Simulation summary

compound	space group	experiment	functional	shear modulus [GPa]	elastic modulus (E) [GPa]
Ca2Pd4Ge3	Cmce	-	DFT-r2SCAN	31	85
NaGdCu6O8	Pm-3	-	r2SCAN+U	56	151
PbTe3	P4/mmm	-	r2SCAN+rVV10	14	39
GaTaO4	Pnc2	-	DFT-r2SCAN	85	226
LaY4Ag5	P4/mmm	-	DFT-r2SCAN	27	73
Sc6CoCu5	Immm	-	r2SCAN+rVV10	45	117
Mg2HfIn3	Cmmm	-	DFT-r2SCAN	42	104
Hg7Cd4PdTe8S4	P1	-	r2SCAN+rVV10	12	33
GdMgNi3B	P6/mmm	-	r2SCAN+rVV10	61	158
PrZrN2	R-3m	-	DFT-r2SCAN	129	318
Sr24Hf3SiO32	Pm-3m	-	DFT-r2SCAN	60	148
FeIr5	Cmmm	-	DFT-r2SCAN	191	479
cubic Y2O3	Ia-3	shear modulus 67 GPa, Young's modulus 170 GPa (ceramic)	r2SCAN+U+rVV10	66	173
SrY2O4	Pnma	shear modulus 64 GPa (polycrystal, 99% dense, ultrasonic pulse-echo), Young's modulus 162 GPa (polycrystal, 298 K, 98.8% dense, ultrasonic pulse-echo)	r2SCAN+rVV10	70	176
HgGeTe	P3m1	-	r2SCAN+rVV10	14	34
Sr2CuTeO6	I4/m	-	DFT-r2SCAN	55	145
Rb2(SH)I	P21/m	-	r2SCAN+rVV10	6	15
Sc4SbS3	P63/mmc	-	DFT-r2SCAN	57	143
LiCuIn2Te4	I-4	-	DFT-r2SCAN	16	42
Y2TiN3	Immm	-	DFT-r2SCAN	141	341
Li2HfWO6	Pc	-	DFT-r2SCAN	67	163
Ba2AgO2Cl2	I4/mmm	-	r2SCAN+rVV10	32	82
PdGeSb	P2_1/c	-	DFT-r2SCAN	47	122
Co16ZnSi15	Fm-3m	-	DFT-r2SCAN	90	240
Ge2Se3	R-3m	Ge2Se3 (amorphous): shear modulus 8.86 GPa (glass, listed for glass transition range)	r2SCAN+rVV10	13	34
ordered Ba0.2Sr0.8O	R-3m	-	r2SCAN+rVV10	55	138
Zr3TaFe8	R3m	-	DFT-r2SCAN	91	226
Sc2SbS	Pnma	-	r2SCAN+rVV10	54	133
Ho6RhSb2	P-62m	-	r2SCAN+rVV10	38	96
Sc5Ge2Te2	Cmce	-	r2SCAN+rVV10	47	116
SiS	Cmc2_1	-	r2SCAN+D4	21	52
Ba6IrO2	C2/c	-	r2SCAN+rVV10	6	15